CdTeMoO6 in P-421m, Cd-site Cu, 1-in-4 replacement by PBE+D3(BJ) => unit-cell edge length a 5.274 Å, lattice constant c 8.989 Å, average distance from the dopant site to its 4 nearest neighbors 2.013 Å, relative variation of the volume per atom -1.853 %
ilmenite CdSnO3 in R-3 by PBE => density 6.810 g/cm^3, average nearest-neighbor distance 2.119 Å, unit-cell edge length a 5.556 Å, average distance d_avg from Cd to the 6 nearest atoms 2.385 Å [experimental value: a = 5.453, c = 14.96 Å (ilmenite, 298 K); CdSnO3 (perovskite type, Pnma): density 7.615 g/cm³ (X-ray cell volume)]
ordered MoS1.5Se0.5 in Cm, nanosheet, 2 layers thick by r2SCAN+rVV10 => calculated band gap 1.16 eV [experimental value: MoS1.5Se0.5 (alloy, P63/mmc): optical gap 1.79 eV (1 layer, photoluminescence)]
ordered Al0.5Ga1.5O3 in Cm by PBE => atomic volume 10.6 Å^3/atom
InAlO3 in R32 by PBEsol => bulk modulus 201 GPa
BiSbSeTe2 in P21/m, sheet, 2 layers by PBEsol+D3(BJ) => IP 5.07 eV
Sn4Ge3 in C2/m, (001)-oriented surface, d_slab = 6.1 Å by PBEsol => near-Fermi-level density of states (DOS, window half-width ≈ 0.2 eV) 0.406 states/eV per atom
ordered Ga0.8Al0.2P in R3m, (11-20)-oriented surface, d_slab = 5.8 Å by vdW-DF-cx => IP 5.34 eV